Calculated properties

1. Pb₂CdSeTe₂ (Imm2, orthorhombic): r2SCAN density 7.748 g/cm^3, mean NN distance 3.052 angstrom, lattice parameter along the a axis 4.413 angstrom, b lattice parameter 6.314 angstrom, unit-cell parameter c 13.25 angstrom, average distance from the Cd site to its 6 nearest neighbors 3.039 angstrom
2. Mg5Se3Te2 (R3m): r2SCAN density 3.497 g/cm^3, mean NN distance 2.618 angstrom, lattice parameter along the a axis 4.347 angstrom, unit-cell parameter c 53.41 angstrom, average distance from the Mg site to its 4 nearest neighbors 2.668 angstrom
3. ZrSSe (P3̄m1, trigonal): r2SCAN+D3(BJ) density 4.643 g/cm^3, mean NN distance 2.604 angstrom, lattice parameter along the a axis 3.728 angstrom, unit-cell parameter c 12.02 angstrom, average distance from the Zr site to its 6 nearest neighbors 2.626 angstrom
4. GaNbO4 (I-4m2): r2SCAN density 5.155 g/cm^3, mean NN distance 1.967 angstrom, lattice parameter along the a axis 3.826 angstrom, unit-cell parameter c 9.972 angstrom, average distance from the Ga site to its 6 nearest neighbors 2.004 angstrom
5. CaHfSb (P4/nmm, tetragonal): r2SCAN density 7.199 g/cm^3, mean NN distance 3.083 angstrom, lattice parameter along the a axis 4.343 angstrom, unit-cell parameter c 8.323 angstrom, average distance from the Hf site to its 8 nearest neighbors 3.060 angstrom
6. Cs₃At₂IBr₃Cl₃ (Cm, monoclinic): r2SCAN density 4.520 g/cm^3, mean NN distance 2.926 angstrom, lattice parameter along the a axis 17.61 angstrom, b lattice parameter 6.514 angstrom, unit-cell parameter c 8.669 angstrom, angle between the a and c axes of the conventional cell 107.4 deg
7. LaIrCo₂ (C2/m, monoclinic): r2SCAN density 9.736 g/cm^3, mean NN distance 2.537 angstrom, lattice parameter along the a axis 7.302 angstrom, b lattice parameter 4.216 angstrom, unit-cell parameter c 5.539 angstrom, angle between the a and c axes of the conventional cell 116.1 deg
8. AgHg₂Cu₃ (P3̄m1, trigonal): r2SCAN density 12.49 g/cm^3, mean NN distance 2.683 angstrom, lattice parameter along the a axis 4.450 angstrom, unit-cell parameter c 5.423 angstrom, average distance from the Ag site to its 14 nearest neighbors 2.886 angstrom
9. AlSc₂Zr (P4/mmm, tetragonal): r2SCAN density 3.978 g/cm^3, mean NN distance 3.022 angstrom, lattice parameter along the a axis 3.272 angstrom, unit-cell parameter c 8.114 angstrom, average distance from the Al site to its 12 nearest neighbors 3.066 angstrom
10. half-Heusler TiCoSb (F-43m), -1% uniaxial strain along [110]: r2SCAN density 7.606 g/cm^3, mean NN distance 2.519 angstrom, shortest Co–neighbor distance in the first coordination shell 2.516 angstrom, maximum first-shell bond length around cobalt 2.546 angstrom, mean transverse strain ε_trans 0.284 %
11. PtAu (P4/mmm, tetragonal), 3/3 superlattice: r2SCAN density 19.87 g/cm^3, mean NN distance 2.802 angstrom, lattice parameter along the a axis 2.837 angstrom, unit-cell parameter c 12.22 angstrom, average nearest-neighbor distance around Au (CN = 12) 2.890 angstrom, average nearest-neighbor distance around Pt (CN = 12) 2.813 angstrom
12. FrBa₂F₅ (I4/mmm, tetragonal): r2SCAN density 5.438 g/cm^3, mean NN distance 2.618 angstrom, lattice parameter along the a axis 5.014 angstrom, unit-cell parameter c 14.40 angstrom, average distance from the Ba site to its 5 nearest neighbors 2.524 angstrom
13. PtF₃ (platinum trifluoride) (R3̄c, rhombohedral): r2SCAN density 7.635 g/cm^3, mean NN distance 2.045 angstrom, unit-cell parameter c 14.73 angstrom, average distance from the Pt site to its 6 nearest neighbors 2.045 angstrom
14. Cd2HgS2Se (Imm2): r2SCAN density 5.892 g/cm^3, mean NN distance 2.569 angstrom, lattice parameter along the a axis 4.229 angstrom, b lattice parameter 12.68 angstrom, unit-cell parameter c 5.975 angstrom, average distance from the Hg site to its 4 nearest neighbors 2.617 angstrom
15. K₃H₃BrCl₂I₃ (P1, triclinic): PBEsol density 2.479 g/cm^3, mean NN distance 2.073 angstrom, lattice parameter along the a axis 6.686 angstrom, unit-cell parameter c 8.673 angstrom, mean Cl NN distance 1.384 angstrom, mean Br NN distance 1.552 angstrom
16. HgSnZn2Te4 (I-4): r2SCAN density 5.843 g/cm^3, mean NN distance 2.736 angstrom, lattice parameter along the a axis 6.584 angstrom, unit-cell parameter c 12.60 angstrom, average distance from the Hg site to its 4 nearest neighbors 2.882 angstrom
17. La₄Hg₃Ga (R3̄m, rhombohedral): r2SCAN density 8.770 g/cm^3, mean NN distance 3.292 angstrom, lattice parameter along the a axis 5.473 angstrom, unit-cell parameter c 26.87 angstrom, average distance from the Hg site to its 8 nearest neighbors 3.377 angstrom
18. GaAsO4 (C2221): HSE06 density 3.644 g/cm^3, mean NN distance 1.701 angstrom, lattice parameter along the a axis 7.230 angstrom, b lattice parameter 7.236 angstrom, unit-cell parameter c 7.268 angstrom, average distance from the As site to its 4 nearest neighbors 1.676 angstrom [experiment: a = 7.059, b = 7.089, c = 7.098 Å (powder X-ray diffraction, on the paper's own axes); GaAsO4 (hexagonal, P3121): density = 4.2 g/cm³ (calculated from X-ray cell)]
19. Cs₂KRbPt₂C₄ (Cm, monoclinic): HSE06 density 4.967 g/cm^3, mean NN distance 2.192 angstrom, lattice parameter along the a axis 14.17 angstrom, b lattice parameter 5.534 angstrom, unit-cell parameter c 9.587 angstrom, angle between the a and c axes of the conventional cell 132.6 deg
20. germanane (germanium monohydride) (P3̄m1, trigonal): r2SCAN+rVV10 density 3.600 g/cm^3, mean NN distance 1.535 angstrom, lattice parameter along the a axis 4.011 angstrom, unit-cell parameter c 4.876 angstrom, d_avg (Ge site to first-shell neighbours) 1.535 angstrom
21. InSn₂ (Pnnm, orthorhombic): PBEsol density 6.630 g/cm^3, mean NN distance 2.937 angstrom, lattice parameter along the a axis 4.901 angstrom, b lattice parameter 7.712 angstrom, unit-cell parameter c 4.668 angstrom, average distance from the In site to its 6 nearest neighbors 2.950 angstrom
22. Sn2ZnN (P63/mmc): r2SCAN density 7.355 g/cm^3, mean NN distance 2.549 angstrom, lattice parameter along the a axis 3.409 angstrom, unit-cell parameter c 14.21 angstrom, average distance from the Sn site to its 3 nearest neighbors 2.435 angstrom
23. SrMg₂Sb₂ (I4/mmm, tetragonal): HSE06 density 4.303 g/cm^3, mean NN distance 3.029 angstrom, average nearest-neighbor distance around Sb (CN = 4) 2.869 angstrom [experiment: SrMg2Sb2 (Al2CaSi2 type, P-3m1): density = 4.2 g/cm³ (X-ray density)]
24. CaCu₄Sb₂ (R3̄m, rhombohedral): r2SCAN density 6.958 g/cm^3, mean NN distance 2.668 angstrom, lattice parameter along the a axis 4.309 angstrom, unit-cell parameter c 23.95 angstrom, average distance from the Sb site to its 4 nearest neighbors 2.605 angstrom
25. YTeF (P4/nmm, tetragonal): HSE06 density 5.183 g/cm^3, mean NN distance 2.876 angstrom, lattice parameter along the a axis 4.855 angstrom, unit-cell parameter c 6.401 angstrom, average distance from the Te site to its 4 nearest neighbors 3.020 angstrom
26. HfTiRu₂ (Fm3̄m, cubic), (001) plane strained biaxially by +1.2%: r2SCAN density 11.15 g/cm^3, mean NN distance 2.747 angstrom, shortest Hf–neighbor distance in the first coordination shell 2.747 angstrom, maximum first-shell bond length around hafnium 2.747 angstrom, out-of-plane strain ε_⊥ for the (001) orientation -0.605 %
27. Mg₂Sc₂Cu₃ (R3̄m, rhombohedral): r2SCAN density 4.410 g/cm^3, mean NN distance 2.619 angstrom, lattice parameter along the a axis 4.582 angstrom, unit-cell parameter c 20.45 angstrom, d_avg (Cu site to first-shell neighbours) 2.863 angstrom
28. AgCuSb (F-43m), -1.5% biaxial strain in the (001) plane: r2SCAN density 8.413 g/cm^3, mean NN distance 2.659 angstrom, shortest Sb–neighbor distance in the first coordination shell 2.659 angstrom, maximum first-shell bond length around antimony 2.659 angstrom, out-of-plane strain ε_⊥ for the (001) orientation 2.147 %
29. Sc2CoRu2Ir (C2/m): r2SCAN density 9.602 g/cm^3, mean NN distance 2.631 angstrom, lattice parameter along the a axis 8.696 angstrom, b lattice parameter 4.998 angstrom, unit-cell parameter c 5.038 angstrom, angle between the a and c axes of the conventional cell 120.9 deg
30. PbSi₃CGe₃ (Pmm2, orthorhombic): r2SCAN density 5.323 g/cm^3, mean NN distance 2.185 angstrom, lattice parameter along the a axis 3.889 angstrom, b lattice parameter 7.626 angstrom, unit-cell parameter c 5.484 angstrom, average distance from the Pb site to its 2 nearest neighbors 2.379 angstrom
31. Hg₂Cd₃S₅ (R3m, rhombohedral): r2SCAN density 5.818 g/cm^3, mean NN distance 2.551 angstrom, lattice parameter along the a axis 4.175 angstrom, unit-cell parameter c 50.97 angstrom, average distance from the Cd site to its 4 nearest neighbors 2.548 angstrom
32. SiO₂ (silica) (P3̄m1, trigonal): r2SCAN+D3(BJ) density 3.560 g/cm^3, mean NN distance 1.785 angstrom, lattice parameter along the a axis 2.668 angstrom, average distance from the O site to its 3 nearest neighbors 1.785 angstrom [experiment: SiO2 (amorphous, fused quartz fiber): density = 2.2 g/cm³]